Calculated properties

* cubic cesium manganese fluoride (CsMnF$_3$) (space group Pm-3m), on the lattice of CsTiF3: DFT-PBEsol largest atomic spin magnetic moment 4.193 μB; vs lab value: unstrained CsMnF3 (Pm-3m): ordered moment 4.77 μB (for Mn, 10 K, neutron powder diffraction)
* cubic Co$_4$TiW (space group F-43m): DFT-PBE average DOS within approximately ±0.2 eV of the Fermi level 1.570 states/eV per atom, DOS spin polarization near E$_F$ -11.36 %, largest atomic spin magnetic moment 0.306 μB
* willemite-II silicon nitride: DFT-PBEsol lowest zone-centre optic mode frequency (negative when imaginary) 273.0 cm⁻¹
* Al2InAs (space group P63/mmc), at 2 GPa: DFT-PBEsol volume 20.6 Å³ per atom
* trigonal As$_3$BGa$_2$ (space group P3m1), +1.2% biaxial strain in the (10-10) plane: PET-MAD-S 1.6 (machine-learned potential) elastic strain energy 3.375 meV per atom, average of the two in-plane principal stresses (tension taken as positive) 2.173 GPa
* rhombohedral BiTe$_3$ (space group R3m): DFT-PBEsol a 4.181 Å, c-axis lattice parameter 24.95 Å, density ρ 7.806 g/cm³, average distance from each atom to its closest neighbor 3.157 Å
* rhombohedral HgPbTe$_2$ (space group R-3m): DFT-r2SCAN a 4.481 Å, c-axis lattice parameter 21.69 Å, density ρ 8.758 g/cm³, average distance from each atom to its closest neighbor 3.126 Å, shortest Hg–neighbor distance in the first coordination shell 3.096 Å, longest Hg bond length in the first coordination shell 3.096 Å
* germanium selenide (GeSe), atomically thin sheet: DFT-PBEsol mean 2D Young's modulus 36.38 N/m
* Ga4TeSe3 (space group P3m1): HSE06@PBE calculated band gap 1.10 eV
* tetragonal Bi$_2$In$_5$P$_3$ (space group I-4m2): DFT-r2SCAN polycrystalline shear modulus in the Voigt-Reuss-Hill approximation 23.47 GPa, E$_{Hill}$ 61.16 GPa, C$_{11}$ 91.18 GPa, C$_{12}$ 24.32 GPa, C$_{13}$ 40.45 GPa, C$_{33}$ 73.53 GPa
* monoclinic Co$_2$OSSb$_2$ (space group Pm), -1.5% biaxial strain in the (010) plane: PET-OMAD-S (machine-learned potential) volume 14.9 Å³ per atom
* B1 indium nitride: DFT-r2SCAN calculated lowest direct bandgap 1.292 eV; vs lab value: InN (P63mc): band gap 0.7 eV (300 K, direct)
* tetragonal AlHf$_2$NbO$_8$ (space group I-4): PET-OMat-S (machine-learned potential) volume 10.8 Å³ per atom
* monoclinic Cd$_6$SeTe$_6$Zn (space group Cm): HSE06@PBE calculated band gap 1.33 eV
* tetragonal PbSn$_4$Te$_5$ (space group I4/mmm): DFT-PBEsol ΔE$_f$ -0.31 eV atom⁻¹
* orthorhombic IrSi$_2$V (space group Pmc2$_1$): MACE-MPA-0 (machine-learned potential) lowest zone-centre optic mode frequency (negative when imaginary) 56.52 cm⁻¹
* Ag2TaNbO6 (space group R3), +4.5% biaxial strain in the (0001) plane, other dimensions held: optB86b-vdW CBM effective mass 0.65 m_0
* In4GaAlSb6 (space group P3m1, no. 156): DFT-PBEsol (remark: doubtful) C$_{44}$ 18.01 GPa, Poisson's ratio (Voigt–Reuss–Hill average) 0.317, empirical-model Hv 2.837 GPa, polycrystalline P-wave velocity 3.585 km s⁻¹, shear sound speed (polycrystalline) 1.857 km s⁻¹, Debye temperature from elastic wave velocities 193.6 K
* rhombohedral CdN$_2$Si (space group R3m), -0.5% biaxial strain in the (0001) plane: DFT (LDA) elastic strain energy 0.830 meV per atom, average of the two in-plane principal stresses (tension taken as positive) -1.507 GPa
* CdH$_2$O$_2$, atomically thin sheet, -1% biaxial strain in its plane: PBEsol+SOC valence band maximum below the vacuum level 4.23 eV
* orthorhombic GeMoO$_5$ (space group Pmn2$_1$), +3% uniaxial strain along [010]: DFT-r2SCAN average DOS within approximately ±0.4 eV of the Fermi level 0.160 states/eV per atom
* trigonal ordered Ga$_{0.5}$Al$_{0.5}$P (space group P3m1): rev-vdW-DF2 reciprocal of the direction-averaged inverse hole effective mass 0.312 m_0
* ε-FeSi-type nickel monosilicide, -1.6% biaxial strain in the (001) plane: DFT (LDA) average DOS within approximately ±0.2 eV of the Fermi level 0.310 states/eV per atom, elastic strain energy 2.501 meV per atom, average of the two in-plane principal stresses (tension taken as positive) -2.004 GPa
* orthorhombic LuRbSeTe (space group Pmm2): DFT-PBE ΔE$_f$ -1.25 eV atom⁻¹
* rhombohedral phosphorus triiodide (PI$_3$) (space group R-3), -1.5% uniaxial strain along [1-100], other dimensions held: r2SCAN+D3(BJ) average distance from each atom to its closest neighbor 2.489 Å, shortest P–neighbor distance in the first coordination shell 2.488 Å, longest P bond length in the first coordination shell 2.491 Å
* hexagonal K$_6$S$_4$Zn (space group P6$_3$mc), on the lattice of K6ZnSe4: HSE06@PBE calculated lowest direct bandgap 2.716 eV
* AlIn3O6 (space group R3): SevenNet-l3i5 (machine-learned potential) (remark: without LO-TO splitting) ω$_{max}$(Γ) 614 cm⁻¹
* cubic InLi$_3$ (space group Fm-3m): DFT-PBEsol (remark: without LO-TO splitting) ω$_{max}$(Γ) 360 cm⁻¹
* ferroelectric LiNbO3 (space group R3c): DFT-PBE volume 10.9 Å³ per atom; vs lab value: volume 10.62 Å³/atom (293 K, diffraction)
* hexagonal GeOS$_4$Ta$_3$ (space group P-6m2): DFT-PBE volume 19.4 Å³ per atom
* trigonal CN$_5$Nb$_5$Zr (space group P3m1), +3% uniaxial strain along [11-20]: DFT-PBE average DOS within approximately ±0.4 eV of the Fermi level 0.299 states/eV per atom
* monoclinic zirconium trisulfide (ZrS$_3$) (space group P2$_1$/m), +1% biaxial strain in the (001) plane: rVV10 calculated lowest direct bandgap 1.283 eV; vs lab value: unstrained ZrS3 (ZrSe3 type, P21/m): smallest direct gap 2.57 eV (single crystal, E perpendicular to b, optical absorption)